DFT results

At the PBEsol level, MgHgZn2S4 (space group P3m1, no. 156) (remark: doubtful) shows an ε(0) of 10.5.
At the PBEsol level, TaNbC (space group P3m1, no. 156) shows a stiffness matrix element C33 of 483.8 GPa and a stiffness matrix element C44 of 107.4 GPa.
According to LDA, a neutral vacant S site (site 4 of 6) in WMo3S6Se2 (space group P3m1, no. 156) (periodic cell with 36 atoms) (remark: doubtful) has a total spin moment m_s of the cell of 0.110 Bohr magnetons and a highest spin magnetic moment among all atomic sites of 0.032 Bohr magnetons.
At the PBE level, a (110) slab of YScAs2 (space group P4/mmm, no. 123) (t_film = 11.2 Å) (remark: doubtful: it includes the strain energy of another functional's geometry) shows a surface energy σ of 0.59 J/m2.
Measurements on SiO2 (phase not stated) find a mean surface energy of 0.287 J/m². According to PBE, the (110) surface of SiO2 (space group C2221) (8.8 Å film) has a surface energy σ of 1.55 J/m2.
At the PBE+D3(BJ) level, a nanosheet of beta-GaSe (4 ML) shows a nearest-neighbor distance averaged over all atoms of 2.461 Å, a thickness excluding van der Waals radii of 28.75 Å and a mean layer spacing of 7.979 Å.
At the LDA level, MgZnGeSiN4 (space group P1, no. 1) (remark: doubtful: the cell isn't fully relaxed) shows an average electron effective mass of 0.30 m_0.
According to MACE-MPA-0 (machine-learned potential), Al2TaNbO8 (space group P2, no. 3) has a G_VRH of 85.87 GPa, a Young's modulus (Voigt–Reuss–Hill average) of 224.3 GPa and a highest zone-center phonon frequency of the computed cell of 796.7 cm⁻¹.
In experiments on SnS (orthorhombic monolayer, Pnma), the optical gap is 1.4 eV (monolayer, UV-visible absorption). At the HSE06 level, a nanosheet of alpha-SnS (2 ML) shows a calculated energy band gap of 1.71 eV.
According to PBE+D3(BJ), a neutral Nb-on-Se antisite (site 2 of 4) in NbW3Se8 (space group Pmm2) (24-atom cell) has a density of electronic states g(E) within roughly 0.4 eV on either side of the Fermi level of 0.191 states/eV per atom.
According to PBE, a (001) slab of bcc Fe (space group Im-3m, no. 229) (t_film = 4.2 Å) has a nearest-neighbor distance averaged over all atoms of 2.446 Å, a film thickness (nucleus to nucleus) of 2.809 Å and a minimum interatomic distance of 2.446 Å.
According to PBEsol, Be at the Al position (site 2 of 2) in Ga4Al2SbAs5 (space group P3m1, no. 156) (x_Be = 12.5%) (remark: doubtful: the moment doesn't fit the electron count, so bands are partly filled on this k-mesh) has a total spin moment m_s of the cell of 0.555 Bohr magnetons and a highest spin magnetic moment among all atomic sites of 0.045 Bohr magnetons.
According to SevenNet-0 (machine-learned potential), ordered Sn0.75Si0.25O2 (space group C2, no. 5) has an average volume per atom of 18.0 Å³/atom.
According to LDA, Ge at the Bi position (site 2 of 2) in Bi2FeAlO6 (space group R3, no. 146) (1 out of 8) (remark: not the ground state) has a total spin moment m_s of the cell of 19 Bohr magnetons and a highest spin magnetic moment among all atomic sites of 4.064 Bohr magnetons.
At the AM05 level, ZrGe (space group P63/mmc, no. 194) (remark: doubtful: it includes the strain energy of another functional's geometry) shows an E_form of -0.59 eV atom⁻¹.
In experiments on HfN (Fm-3m), the work function is 3.7 eV. According to PBEsol, a (001) slab of rock salt HfN (space group Fm-3m, no. 225) (t_film = 6.7 Å) has a WF of 2.30 eV.
At the r2SCAN+rVV10 level, a sheet of GeBi2Te4 (space group R3m) (2 layers) (remark: doubtful: the k-points may have missed a band edge, or a crossing of bands) shows an ionization potential of 4.26 eV.
According to r2SCAN, Ga at the Si position (next to 2 Ge and 2 Si) in Si2CGe (space group Pmm2, no. 25) (1 out of 16) has a lattice parameter a of 3.240 Å, a lattice constant b of 3.662 Å, a c-axis lattice parameter of 5.204 Å, an average distance from the impurity site to the 4 nearest atoms of 2.400 Å and a change in average atomic volume of -0.560 %.
According to PET-MAD-S 1.6 (machine-learned potential), a (11-20) slab of In2AlP2As (space group P3m1, no. 156) (t_film = 6.2 Å) has a surface energy σ of 0.74 J/m2.
According to r2SCAN, Ni at the Li position in alpha-LiFeO2-type LiInO2 (25% Ni-doped, under +1.2% (001) epitaxial strain) (remark: doubtful: the moment doesn't fit the electron count, so bands are partly filled on this k-mesh) has a total spin moment m_s of the cell of 1.338 Bohr magnetons and a highest spin magnetic moment among all atomic sites of 1.228 Bohr magnetons.
According to HSE06@PBE, a (10-10) slab of InGaO3 II (t_film = 11.5 Å) has an ionization potential of 7.28 eV.
According to PBE, a sheet of ZrSe3 (space group P21/m) (2 layers) (remark: doubtful) has a density of electronic states g(E) within roughly 0.2 eV on either side of the Fermi level of 0.083 states/eV per atom.
At the LDA level, a (11-20) slab of InScO3 (space group R3c, no. 161) (t_film = 8.2 Å) shows a calculated smallest direct gap of 1.881 eV.
According to PBE+D3(BJ), AlBN2 (space group P-4m2, no. 115) has an average volume per atom of 8.1 Å³/atom.